r²SCAN run on Rb2NaMg2H7 [I4/mmm] finished: formation energy from the elements = -0.30 eV/atom
r²SCAN run on ZnGa6Al [C2/m] finished: average QTAIM charge of Zn = -0.14 e, average QTAIM charge of Ga = -0.12 e, average QTAIM charge of Al = 0.87 e
r²SCAN run on Y3Pt7Ag2 [R-3m] finished: real permittivity ε′ at 633 nm = -1.3, imaginary part of the dielectric function at 633 nm = 22
r²SCAN+rVV10 run on Ba5PbP2 [I4/mcm] finished: formation energy from the elements = -1.07 eV/atom
r²SCAN+rVV10 run on AgRh2F12 [P-1] finished: logarithmic volume derivative of the magnetic moment = 0.02, K = 23.6 GPa
HSE run on Rb2CaGeI6 [Fm-3m] finished: calculated band-gap energy = 3.38 eV
r²SCAN+U run on AcGeMoO6 [P312] finished: main component Vzz of the EFG tensor at Mo = -16.0 ×10²¹ V/m², electric field gradient asymmetry η at the molybdenum nucleus = 0.04, modulus of the molybdenum nuclear quadrupole coupling e²Qq/h = 8.49 MHz, highest-frequency Mo NQR line = 2.55 MHz, main component Vzz of the EFG tensor at O = 3.72 ×10²¹ V/m², electric field gradient asymmetry η at the oxygen nucleus = 0.87
r²SCAN run on Mg3Ga12Sn [P4/mmm], 119Sn nuclear gamma resonance (NGR) spectrum finished: Sn Mössbauer isomer shift with respect to CaSnO3 or SnO2 = 2.69 mm/s, quadrupole splitting ΔEQ of Sn = -0.77 mm/s, main component Vzz of the EFG tensor at Sn = 9.35 ×10²¹ V/m², electric field gradient asymmetry η at the tin nucleus = 0.00
r²SCAN+U run on Na3BaEu2BiSb2 [Amm2] finished: mean Eu spin magnetic moment including the spin polarization it induces = 6.98 μB
r²SCAN run on CrRuAs [Pnma] finished: K/μ = 1.88, speed of longitudinal sound waves = 5.65 km/s, transverse sound velocity = 3.15 km/s, Debye-averaged speed of sound = 3.51 km/s, T_Debye = 425 K, lower limit of lattice thermal conductivity = 1.1 W/mK
r²SCAN run on Zr8C3N2 [C2/m] finished: average QTAIM charge of Zr = 1.34 e, average QTAIM charge of C = -2.27 e, average QTAIM charge of N = -1.97 e
r²SCAN run on Ti2Mn3Si [P63/mmc] finished: smallest manganese–manganese separation d_min = 2.36 Å, minimum Mn–Si interatomic distance = 2.45 Å, minimum Ti–Mn interatomic distance = 2.83 Å
r²SCAN run on CaMn2P2 [P-3m1] finished: average Bader volume of Ca = 13.6 Å3, average Bader volume of Mn = 13.6 Å3, average Bader volume of P = 28.2 Å3
r²SCAN run on Ag2InAl [Pmm2] finished: λ at the reflectance dip = 450 nm, reflectivity at the bottom of the spectral dip = 72 %
r²SCAN run on Ca2MgAg4Zn3 [P-4m2] finished: real permittivity ε′ at 633 nm = -18, imaginary part of the dielectric function at 633 nm = 8.3
r²SCAN+U run on CoCrO4 [Pnma] finished: average QTAIM charge of Co = 1.51 e, average QTAIM charge of Cr = 2.20 e, average QTAIM charge of O = -0.93 e
r²SCAN run on Ca4InGa [C2/c] finished: average QTAIM charge of Ca = 1.24 e, average QTAIM charge of In = -2.93 e, average QTAIM charge of Ga = -2.01 e
r²SCAN run on LaScGa2 [Fm-3m] finished: formation energy from the elements = -0.58 eV/atom
r²SCAN run on YScRu [P-62m] finished: minimum Sc–Ru interatomic distance = 2.76 Å, minimum Y–Ru interatomic distance = 3.02 Å
r²SCAN+U run on SrCoPoO5 [C2/c] finished: main component Vzz of the EFG tensor at Sr = 13.0 ×10²¹ V/m², electric field gradient asymmetry η at the strontium nucleus = 0.03, modulus of the strontium nuclear quadrupole coupling e²Qq/h = 96.0 MHz, highest-frequency Sr NQR line = 16.0 MHz, main component Vzz of the EFG tensor at Co = 4.58 ×10²¹ V/m², electric field gradient asymmetry η at the cobalt nucleus = 0.21
r²SCAN run on Y3Ir2AgIn3 [P-62m] (remark: metallic, and in good metals electrons carry most of the heat) finished: K/μ = 2.74, speed of longitudinal sound waves = 4.03 km/s, transverse sound velocity = 2.00 km/s, Debye-averaged speed of sound = 2.24 km/s, T_Debye = 239 K, lower limit of lattice thermal conductivity = 0.57 W/mK
r²SCAN+rVV10 run on Rb2TiI4F2 [C2/m] finished: effective mass of electrons along the crystallographic b axis = 1.1 m0, electron effective mass at 23° from [101] = 3.7 m0
HSE run on KCeCu2F8 [I422] finished: largest unsigned sphere-projected magnetic moment among cerium sites = 0.93 μB, largest unsigned sphere-projected magnetic moment among copper sites = 0.81 μB
r²SCAN run on Mg5Pt2 [Ibam] finished: intraband plasma frequency = 5.90 eV, rms Fermi velocity ⟨v_F²⟩^(1/2) = 8.28 ×10⁵ m/s, ρ0 × λ = 12.6 ×10⁻¹⁶ Ω m², minimum unscreened plasma frequency = 5.36 eV, max. plasma freq. = 6.58 eV, resistivity × MFP along the best axis = 10.7 ×10⁻¹⁶ Ω m²
r²SCAN+rVV10 run on monoclinic SiAs [C2/m] finished: single-crystal elastic constant C46 = 18.2 GPa
r²SCAN+U run on TlInNpCl6 [P42nm] finished: average QTAIM charge of Tl = 0.80 e, average QTAIM charge of In = 0.86 e, average QTAIM charge of Np = 2.36 e, average QTAIM charge of Cl = -0.67 e
HSE run on Li2SnSe3 [Cc] finished: calculated band-gap energy = 2.21 eV
r²SCAN+rVV10 run on C8H2Cl5N [P21/m] finished: cell volume per atom = 15.6 Å^3/atom; vs lab value: volume = 16.51 Å³/atom (299 K, diffraction)
r²SCAN run on YRuRhSn [F-43m] finished: 450 nm reflectance = 45 %, 550 nm reflectance = 42 %, 633 nm reflectance = 48 %, 650 nm reflectance = 49 %
r²SCAN+rVV10 shifted to the HSE06 gap run on Ca(OH)I·4H2O [P-1] finished: energy at which direct absorption first reaches 1 per micrometre = 4.52 eV, calculated absorption threshold measured from the band-gap energy = 0.11 eV, energy at which direct absorption first reaches 10 per micrometre = 5.82 eV, direct absorption coefficient at 589 nm = 0.00 per μm, ideal solar cell efficiency η (thickness L = 0.5 μm, direct absorption) = 0.0 %
r²SCAN+rVV10 run on K2SrGeCl6 [R3] finished: formation energy from the elements = -2.04 eV/atom
r²SCAN run on LaRhPtSn2 [P4/nmm] finished: Pt 5d orbital occupancy per atom = 9.0, centroid of the occupied Pt 5d PDOS (EF = 0) = -3.79 eV, Sn 5s orbital occupancy per atom = 1.3, centroid of the occupied Sn 5s PDOS (EF = 0) = -8.02 eV, Sn 5p orbital occupancy per atom = 2.7, centroid of the occupied Sn 5p PDOS (EF = 0) = -3.36 eV